Computed values

HfNbO6Pb2 [P4/mmm], at a pressure of 5 GPa | DFT (r2SCAN) | mean atomic volume: 13.4 Å^3/atom
Cl6InK2Li [P4/mmm] | DFT (PBEsol) | mean atomic volume: 26.4 Å^3/atom
PbRuSe4 [Cmmm] | vdW-DF-cx | mean atomic volume: 26.7 Å^3/atom
GeO6SiTi [P2], uniaxially strained by -2.4% along [001] | rigid-ion Morse (force field) | mean atomic volume: 16.5 Å^3/atom
Mg14NaV [P-6m2], under biaxial strain of +0.8% in the (0001) plane | MACE-MPA-0 (machine-learned potential) | mean atomic volume: 23.1 Å^3/atom
Mo3Al5 [P4/mmm] | DFT (PBE) | mean atomic volume: 15.3 Å^3/atom
tetragonal tungsten disilicide, under biaxial strain of -0.5% in the (001) plane | DFT (PBEsol) | mean atomic volume: 13.3 Å^3/atom; vs experimental value: unstrained WSi2 (I4/mmm): volume 13.48 Å³/atom (diffraction)
LaLuMgO4 [I4mm] | DFT (PBEsol) | mean atomic volume: 12.3 Å^3/atom
delta-CsPbI3 [Pnma] | SevenNet-l3i5 (machine-learned potential) | mean atomic volume: 48.6 Å^3/atom; vs experimental value: volume 47.46 Å³/atom (295 K, diffraction)
L12 GeNi3 [Pm-3m] | DFT (LDA) | mean atomic volume: 10.7 Å^3/atom
CoFe2Ni [P4/mmm], uniaxially strained by -2.25% along [100] | DFT (PBEsol) | mean atomic volume: 10.7 Å^3/atom
rock-salt scandium monosulfide [Fm-3m], under biaxial strain of +1.5% in the (111) plane | DFT (r2SCAN) | mean atomic volume: 17.9 Å^3/atom; vs experimental value: unstrained ScS (Fm-3m): volume 17.23 Å³/atom (diffraction)